Computed values

Compound	Space group	Functional	Calculated SOC-corrected band gap [eV]	lab value
InAgS2	I-42d, no. 122	HSE06 hybrid DFT	1.46	band gap 1.87 eV (300 K)
CdTe	F-43m	HSE06 hybrid DFT	1.30	band gap 1.5 eV (bulk)
GaAs	F-43m, no. 216	HSE06 hybrid DFT	1.34	band gap 1.4 eV (300 K)
SnCdAs2	I-42d, no. 122	HSE06 hybrid DFT	0.19	band gap 0.26 eV (chalcopyrite, 0 K)
ordered Si0.5Ge0.5	F-43m, no. 216	dielectric-dependent hybrid r2SCAN	1.04	Si0.5Ge0.5 (alloy, amorphous): optical gap 1.45 eV (film, hydrogenated a-Si,Ge:H, about 50 at.% Ge, glow discharge, Tauc plot)
AlCuTe2	I-42d, no. 122	HSE06 hybrid DFT	2.12	band gap 2.06 eV
AlLaO3	R-3c, no. 167	HSE06 hybrid DFT	5.24	band gap 5.6 eV (perovskite)
SrSnO3	Pnma	dielectric-dependent hybrid r2SCAN	4.80	SrSnO3 (perovskite, Pnma): optical gap 4.06 eV
HfSrO3	Pnma, no. 62	dielectric-dependent hybrid r2SCAN	6.84	HfSrO3 (Pnma): band gap 6.1 eV (film, spectroscopic ellipsometry)
Bi2Te3	R-3m, no. 166	dielectric-dependent hybrid r2SCAN	0.27	Bi2Te3 (rhombohedral tetradymite, R-3m): band gap 0.15 eV (spectroscopy)
ZnGeAs2	I-42d, no. 122	dielectric-dependent hybrid r2SCAN	1.00	band gap 1.15 eV
AlAgSe2	I-42d, no. 122	HSE06 hybrid DFT	2.32	band gap 2.55 eV